Calculated properties

Q: What does DFT-PBEsol give for AlCHf4N4 in #107?
A: The energy of formation is -1.60 eV per atom.

Task: estimate the MS2 result for TaCo3Al2 in P4/mmm (remark: doubtful: it includes the strain energy of another functional's geometry).
Answer: energy of formation -0.48 eV per atom

Q: What does DFT (r2SCAN) give for BaLaO6Ti2 in #123?
A: The density of states within about 0.2 eV of the Fermi level is 0.273 states/eV per atom.

Task: estimate the BEEF-vdW result for CrHf2Si6 in #21.
Answer: density of states within about 0.2 eV of the Fermi level 0.326 states/eV per atom

Task: estimate the DFT (r2SCAN) result for BaWP3 in C2/m.
Answer: volume 25.7 Å³ per atom

Task: estimate the HSE06@PBE result for a 2D slab of GeSb2Te4 (GST-124) (remark: doubtful: the k-points may have missed a band edge, or a crossing of bands).
Answer: calculated band gap 0.72 eV

Task: estimate the SevenNet-l3i5+D3(BJ) (machine-learned potential) result for Al2LaO6Sc in #164.
Answer: energy of formation -3.19 eV per atom

Task: estimate the hybrid DFT (HSE06) result for Ga2LaLuNi4 in #187.
Answer: density of states within about 0.2 eV of the Fermi level 0.431 states/eV per atom, shear modulus (Hill average) 36.85 GPa, Young's modulus (Hill average) 97.99 GPa, elastic constant C11 183.8 GPa, elastic constant C12 92.26 GPa and elastic constant C13 53.40 GPa

Task: estimate the hybrid DFT (HSE06) result for Pd3Pt2Si4 in #156 (at 2.5 GPa).
Answer: density of states within about 0.2 eV of the Fermi level 0.276 states/eV per atom

Q: What does DFT-PBEsol give for Ga3BN2As2 in Pm?
A: The lattice constant a is 5.040 Å, the lattice constant b is 2.770 Å, the lattice constant c is 7.867 Å, the density is 6.020 g/cm³, the mean distance to the nearest neighbour is 1.949 Å and the β of the conventional cell is 92.57 °.

Q: What does hybrid DFT (HSE06) give for Ti2AlC MAX phase in P63/mmc (-1% uniaxial strain along [1-100])?
A: The volume is 13.6 Å³ per atom.

Task: estimate the DFT (LDA) result for Al3GaMn in #74 (spin-unpolarized).
Answer: density of states within about 0.2 eV of the Fermi level 0.544 states/eV per atom

Task: estimate the DFT-PBEsol result for MgZnAl4O8 in Amm2.
Answer: median energy of the optical transitions 11.85 eV

Experiment gives Ne (solid, Fm-3m) a band gap of 21.4 eV (between occupied and unoccupied single-particle bands).
Task: estimate the revPBE0 result for Ne (neon) in #229.
Answer: calculated band gap 15.75 eV

Q: What does DFT-PBEsol give for Ba2CdF6 in #139 (keeping the Ba2MgF6 lattice)?
A: The calculated band gap is 3.36 eV.

Q: What does rVV10 give for ClHRb2 in #123?
A: The hole mass (harmonic mean over directions) is 1.469 m_e, the shear modulus (Hill average) is 8.94 GPa, the Young's modulus (Hill average) is 22.83 GPa, the elastic constant C11 is 28.48 GPa and the elastic constant C12 is 17.96 GPa.

Q: What does PET-OMat-S (machine-learned potential) give for InNi2 in #63?
A: The energy of formation is -0.04 eV per atom.

Q: What does MACE-MPA-0 (machine-learned potential) give for Ti3Ru5Al4 in Pmm2?
A: The energy of formation is -0.63 eV per atom.

Q: What does mBEEF give for CFe2RuZn in #123 (+3.6% uniaxial strain parallel to [001])?
A: The density of states within about 0.2 eV of the Fermi level is 0.592 states/eV per atom, the spin polarisation near the Fermi level is -61.58 %, the largest spin moment on one atom is 2.320 μB, the energy relative to the unstrained cell is 16.53 meV/atom and the uniaxial stress, positive in tension is 14.35 GPa.

Task: estimate the PBEsol+SOC result for Co3N in P6322 (no spin) (remark: doubtful: it includes the strain energy of another functional's geometry).
Answer: energy relative to the ferromagnetic start 18.12 meV per Co atom

Q: What does DFT (r2SCAN) give for Cu2NbPt5 in #139?
A: The lattice constant a is 3.988 Å, the lattice constant c is 14.67 Å, the density is 17.02 g/cm³ and the mean distance to the nearest neighbour is 2.664 Å.

Q: What does HSE03 give for CaCu4In2Sn in #166?
A: The calculated band gap is 0.00 eV.

Q: What does PET-OMat-S (machine-learned potential) give for C6CrSi4Zr in #25 (-1% uniaxial strain parallel to [001])?
A: The volume is 11.4 Å³ per atom.

Q: What does optPBE-vdW give for TaTiWMo5 in I4mm?
A: The volume is 16.2 Å³ per atom.

Task: estimate the HSE12s result for Fe6GaAl in P4/mmm.
Answer: calculated band gap 0.00 eV

Task: estimate the r²SCAN+D4 result for C8H2F4O4 in #12 (at 4.5 GPa).
Answer: calculated smallest direct gap 4.337 eV

Q: What does DFT-PBEsol give for Mg6SnSiNF in F-43m (-0.8% uniaxial strain along [111])?
A: The volume is 16.3 Å³ per atom.

Task: estimate the SCAN0 result for AlAsO4 (aluminum orthoarsenate) in #20.
Answer: calculated smallest direct gap 7.477 eV

In experiments on unstrained InGaP2 (alloy, F-43m), the band gap is 1.9 eV (295 K).
Q: What does HSE06@PBE give for InGaP2 in P3m1 (-4.5% biaxial strain in the (0001) plane)?
A: The calculated smallest direct gap is 1.417 eV.

Q: What does HSE06+D3 give for Ga4SSe3 in #8 (44% unlike-species pairs, Cm ordering)?
A: The energy relative to the Cm order with 39% unlike pairs is -1.360 meV/atom.

Q: What does DFT (r2SCAN) give for Ba2InTe4 in #11 (+3% (001) biaxial strain, out-of-plane dimension fixed)?
A: The mean distance to the nearest neighbour is 3.024 Å, the shortest distance from Ba to its first shell of neighbours is 3.565 Å and the longest distance from Ba to its first shell of neighbours is 4.345 Å.

Task: estimate the rVV10 result for CrTa3Zr2 in #166 (uniaxial strain ∥ [1-100]: +2.4%, transverse dimensions constant).
Answer: calculated band gap 0.00 eV